Calculated properties

GeSi5 in Imm2, (010) surface, 17.4 Å film, hydrogen-capped
functional: HSE06@PBE
ionisation energy: 4.88 eV

B27 iron monoboride
functional: LDA
net spin moment: 0.55 Bohr magnetons per atom
lab value: saturation moment per atom = 0.549 μB (powder, magnetometry)

Hf$_{3}$ZrSeS$_{3}$Te$_{4}$ in Cm
functional: PBE+D3(BJ)
enthalpy of formation: -1.20 eV atom⁻¹

YNbO4 in P21, (100) surface, 5.1 Å film
functional: PBEsol
mean nearest-neighbour distance: 1.968 Å
distance between the top and bottom atomic planes of the slab: 4.340 Å
closest atom–atom distance: 1.820 Å

inverse spinel cadmium indium oxide in Imma, neutral V$_{Cd}$ center, simulation box of 28 atoms
functional: PBEsol
calculated HOMO-LUMO gap: 0.000 eV

Al$_{4}$AsP$_{3}$ in P-43m
functional: LDA
remark: doubtful
ε$_{s}$: 10.7

ZrTa$_{5}$C$_{6}$ in P-3m1, neutral V$_{C}$ center (site 2 of 3), simulation box of 36 atoms
functional: rev-vdW-DF2
average DOS within approximately ±0.4 eV of the Fermi level: 0.295 states/eV per atom

NiHg2CdPb2 in R-3m, (11-20) surface, 7.0 Å film
functional: PBE
average DOS within approximately ±0.2 eV of the Fermi level: 0.474 states/eV per atom

B$_{2}$S$_{2}$Te in P-3m1, 2D form, 3 ML
functional: PBE+D3(BJ)
mean nearest-neighbour distance: 2.044 Å
thickness between the outermost atoms: 25.57 Å
mean interlayer distance: 9.544 Å

Cu$_{8}$O$_{3}$S in P-42m, neutral S$_{Cu}$ center (next to 2 O), simulation box of 24 atoms
functional: PBEsol
net magnetic moment of the simulation cell (spin only): 0.970 μ_B
highest spin magnetic moment among all atomic sites: 0.141 μ_B

α-wolfram
functional: PBEsol
compression modulus: 326 GPa
lab value: bulk modulus = 300 GPa (single crystal, from single-crystal elastic constants)

TaNbW$_{2}$SSe$_{7}$ in Pm
functional: r2SCAN+rVV10
remark: doubtful: it includes the strain energy of another functional's geometry
energy of mixing ΔE$_{mix}$ (reference states: Nb$_{2}$W$_{2}$SSe$_{7}$ and Ta$_{2}$W$_{2}$SSe$_{7}$, both in space group Pm): -0.810 meV/atom